Simulation summary

crystal  symmetry  case  theory  computed electronic band gap [eV]  expt.
HfNb2TiC4  C2/m  (010) surface, 7.9 Å film  DFT (PBEsol)  0.00  -
M'-type yttrium tantalate(010) surface  -  d_slab = 10.8 Å  HSE06@PBE  6.07  YTaO4 (P2/c): optical gap = 5.1 eV (at an unstated temperature, from absorption and luminescence, on a powder)
stishovite (silica)  -  (001) surface, d_slab = 6.7 Å  DFT (PBEsol)  2.36  bulk SiO2 (P42/mnm): optical gap = 8.75 eV (single crystal, 290 K, optical absorption threshold)
HfSnZr2S8  #10  -  DFT-LDA  0.00  -
CoNi(001) surface  #227  d_slab = 6.9 Å  DFT (PBEsol)  0.00  -
KI  Fm-3m  -  HSE06@PBE  4.74  band gap = 6.0 eV (rocksalt)
cadmium chloride  #166  2D slab, 2L  HSE06@PBE  5.09  bulk CdCl2 (R-3m): band gap = 6.4 eV (single crystal, near-normal-incidence reflectance)
ordered Zn0.5Cd0.5In2O4  #216  -  HSE06@PBE  2.44  -
HfGeSi4N8  #1  -  GFN1-xTB (tight binding)  2.28  -
Ru2N(11-20) surface  #166  d_slab = 5.5 Å  DFT (r2SCAN)  0.00  -
Rb2SnO2(100) surface  #19  d_slab = 8.8 Å  HSE06+D3(BJ)  2.34  -
BaSrLiReO6  #216  -  DFT-LDA  1.75  -
ordered Ga0.5Al0.5N(11-20) surface  #156  d_slab = 6.2 Å  HSE06@PBE  3.60  -
K  Im-3m  (001) surface, 13.0 Å film  WC  0.00  bulk K (bcc, Im-3m): band gap = 0 eV (a metal, no gap)
ordered ZnSn0.5Ge0.5O3  #12  -  DFT (PBEsol)  1.50  -
ordered Zn0.75Cd0.25Te0.25Se0.5S0.25  #8  -  HSE06@PBE  1.68  -
ordered ZnS0.5Se0.5(11-20) surface  #156  d_slab = 3.9 Å  DFT (PBEsol)  2.95  -
Al2PAs  R3m  -  HSE06@PBE  2.07  -
GeTiO4  Pmmm  -  HSE06+D3(BJ)  3.13  -
beta-Si3N4  P63/m  (0001) surface, 5.8 Å film  HSE06@PBE  3.74  bulk Si3N4 (amorphous): band gap = 5.0 eV (stoichiometric)
indium phosphide  -  thin film exposing the (110) face, ~8 Å thick, outermost P replaced by Sb  DFT (PBEsol)  0.44  -
ordered Cd0.5Zn0.5Se(11-20) surface  #156  d_slab = 8.3 Å  GLLB-SC  3.13  bulk Cd0.5Zn0.5Se (alloy, F-43m): band gap = 2.1 eV (experimental value quoted from Adachi's 2009 compilation)
ordered Hf0.5Zr0.5STe0.25Se0.75  -  2D slab  HSEsol  0.62  -
ordered Na0.5Li0.5NbO3  #146  -  DFT-LDA  3.15  -